formula; symmetry; case; experiment; method; theoretical smallest direct gap [eV]
Mg3S2Se; R3m, rhombohedral; -; -; DFT-LDA; 2.725
ZnP2; Pna2_1, orthorhombic; at 5 gigapascals; ZnP2 (P41212) at ambient pressure: smallest direct gap = 2.46 eV (optical spectra); M05-2X; 4.570
ordered Ga0.2Al0.8N; I-4, tetragonal; +2% axial strain in the [110] direction; -; HSE06 hybrid DFT; 4.848
Cs2GeCl3Br; I4mm; on the lattice of Cs2SnCl3Br; -; HSE06 hybrid DFT; 2.686